With PET-MAD-S 1.6 (machine-learned potential), we obtain for Ca2PF (space group Pmmn) a mean κ_lat (T = 300 K) of 5.549 W/m·K and a mean κ_lat of the monoisotopic crystal at T = 300 K of 5.598 W/m·K. With MACE-MPA-0 (machine-learned potential), we obtain for ordered AlAs0.25Sb0.75 (space group Pmm2, no. 25) an E_f of -0.2 eV/atom. With r2SCAN meta-GGA, we obtain for GaSn (space group P-6m2) a density of states within about 0.2 eV of the Fermi energy of 0.473 states/eV per atom, a Drude plasma energy ħω_p averaged over directions of 10.84 eV, a free-carrier plasma energy in the ab plane of 10.79 eV, a Drude ħω_p (c-axis component) of 10.95 eV, a ⟨ρλ⟩ (orientational average) of 6.247 10⁻¹⁶ Ω m² and an in-plane ρλ product of 6.365 10⁻¹⁶ Ω m². Calculations on GeNb2SiTa2 (space group P4mm, no. 99) with GGA-PBEsol yield a frequency of the lowest Γ-point optical mode (negative values denote imaginary frequencies) of 80.21 cm-1. With DFT-LDA, we obtain for Se5S3 (space group P1) (remark: doubtful: it relaxed to a cell whose proportions differ from the given one's by over 8%) an electron effective mass m* of 0.70 m_e. With GGA-PBEsol, we obtain for CdLi2Se4Si (space group I-4, no. 82) a Debye temperature derived from elastic moduli of 213.2 K. With HSE06 hybrid DFT, we obtain for Li2PdSb (space group F-43m, no. 216) an E_f of -0.8 eV/atom. With optB88-vdW, we obtain for TiWCu (space group I4mm) an E_f of 0.2 eV/atom. Calculations on AgGa2NaO4 (space group R-3m, no. 166) (1 + 1 superlattice) with r2SCAN meta-GGA yield an electron effective mass m* of 0.33 m_e. Calculations on AsCa2SiZn2 (space group P-6m2, no. 187) with WC yield a density of states within about 0.2 eV of the Fermi energy of 0.534 states/eV per atom. Calculations on NaAlSeS (space group C2) with DFT-LDA (remark: doubtful: it relaxed to a cell whose proportions differ from the given one's by over 8%) yield an atomic volume of 21 Å3/atom. Calculations on NaRbS (space group P4/nmm, no. 129) with GGA-PBEsol yield a static εr of 9. With vdW-DF3-opt2, we obtain for CaF2-type NiSi2 (-2.25% biaxial strain in the (110) plane) a frequency of the lowest Γ-point optical mode (negative values denote imaginary frequencies) of 289.3 cm-1. With HSE06 hybrid DFT, we obtain for Cu2Ga2SeTe3 (space group C2) (-1.2% biaxial strain in the (001) plane) a longest Te–neighbour distance in the first coordination sphere of 2.637 angstrom and an out-of-plane strain normal to (001) of 1.060 %. Calculations on CInMn3 (space group Pm-3m, no. 221) with r2SCAN meta-GGA yield a lattice parameter a of 4.072 angstrom, a crystal density of 7.173 g/cc, an avg. NN distance rNN of 2.205 angstrom and an average bond length from In to its 12 closest atoms of 2.879 angstrom. Experiment gives it a = 3.997 Å (room-temperature powder XRD). With PET-MAD-S 1.6 (machine-learned potential), we obtain for NbSbP2O10 (space group P4mm) (+0.8% biaxial strain in the (001) plane) an atomic volume of 12 Å3/atom.